First-principles data

## La2AlGaO6 in P4/mmm, SL with (m, n) = (1, 1)
GGA-PBEsol results
volume: 11.1 Å³ per atom

## WSSe, ultrathin sheet, bilayer, 180° twist, S on top of Se
PBE+D3(BJ) results
binding energy of the two layers: 0.378 J/m²

## SnSiCS, ultrathin sheet, parallel bilayer, Sn-on-Sn stacking
HSE03 results
calculated smallest direct gap: 0.500 eV

## Al2AsP in P4/mmm, SL with (m, n) = (1, 1)
LDA results
formation energy: -0.31 eV per atom

## TaS2, ultrathin sheet, untwisted bilayer, S over a subsurface S site of the other layer
PBE+D3(BJ) results
lattice constant a: 3.336 Å
mean distance to the nearest neighbour: 2.467 Å
height between the outermost atoms: 8.901 Å
spacing of the two layers' centres: 5.810 Å

## Ga2TeSe, sheet
r2SCAN+D3(BJ) results
calculated smallest direct gap: 1.726 eV

## AlBP2 in P3m1
PBE0@PBE results
calculated band gap: 1.71 eV

## InGaS2, ultrathin sheet
HSE06@PBE results
remark: doubtful
electron affinity: 4.21 eV

## EuTl2 in P63/mmc
GGA-PBEsol results
density: 10.89 g/cm³
mean distance to the nearest neighbour: 3.100 Å
lattice constant a: 5.038 Å
lattice constant c: 7.781 Å
mean distance from Eu to its 14 nearest neighbours: 3.566 Å
lab value: a = 5.035, c = 7.964 Å (diffraction)

## VTeSe, ultrathin sheet, bilayer, parallel stacking, Se above a hollow site
PBE+D3(BJ) results
remark: doubtful
work function: 4.76 eV

## NbC in P-6m2
r²SCAN results
density of states within about 0.4 eV of the Fermi level: 0.715 states/eV per atom

## PtPdTe4 in P2/m
AM05 results
volume: 24.6 Å³ per atom

## CoNiAsP in P-3m1, 2 + 2 superlattice
SevenNet-0 (machine-learned potential) results
bulk modulus: 167 GPa

## CoPdNi in P3m1
PET-OMat-S (machine-learned potential) results
shear modulus (Hill average): 81.54 GPa
Young's modulus (Hill average): 212.9 GPa
elastic constant C11: 315.2 GPa
elastic constant C12: 132.4 GPa
elastic constant C13: 102.8 GPa
elastic constant C33: 333.7 GPa

## Ta4MoWCo2 in P4/nmm, 2 + 2 superlattice
LDA results
density of states within about 0.4 eV of the Fermi level: 0.824 states/eV per atom
spin polarisation near the Fermi level: 12.57 %
largest spin moment on one atom: 0.772 μB

## Pd2SnPtTe4 in P-1, SL with (m, n) = (2, 2)
GGA-PBEsol results
formation energy: -0.26 eV per atom

## Ga2SbAs in Pmm2, SL with (m, n) = (3, 3)
GGA-PBE results
calculated band gap: 0.00 eV
lab value: GaAs0.5Sb0.5 (alloy, F-43m): band gap 0.81 eV

## SnSi2 in I41/amd
GGA-PBEsol results
formation energy: 0.14 eV per atom

## GeSSe, ultrathin sheet
HSE03 results
calculated band gap: 0.58 eV

## TiMo2RuC2 in Imm2
r²SCAN results
density of states within about 0.4 eV of the Fermi level: 0.516 states/eV per atom

## GaSb-I
r²SCAN results
shear modulus (Hill average): 31.87 GPa
Young's modulus (Hill average): 79.40 GPa
elastic constant C11: 83.36 GPa
elastic constant C12: 36.39 GPa
elastic constant C44: 39.09 GPa
Poisson's ratio (Hill average): 0.246
lab value: shear modulus 34.2 GPa (isotropic average of measured elastic constants), Young's modulus 76 GPa (cubic, 298 K), C11 88.3 GPa (zincblende, 300 K), C12 40.2 GPa (300 K), C44 43.16 GPa (298 K, ultrasonic wave velocities), Poisson's ratio 0.248 (isotropic average of measured elastic constants)

## CdZnSSe in R3m
Stillinger-Weber (force field) results
volume: 23.8 Å³ per atom

## In2PSb in P-4m2
GGA-PBEsol results
density: 5.327 g/cm³
mean distance to the nearest neighbour: 2.643 Å
lattice constant a: 4.381 Å
lattice constant c: 6.210 Å
mean distance from P to its 4 nearest neighbours: 2.597 Å

## PbBr2, sheet, two layers, parallel, Br over Pb
rev-vdW-DF2 results
lattice constant a: 4.405 Å
mean distance to the nearest neighbour: 3.057 Å
height between the outermost atoms: 9.745 Å
spacing of the two layers' centres: 6.349 Å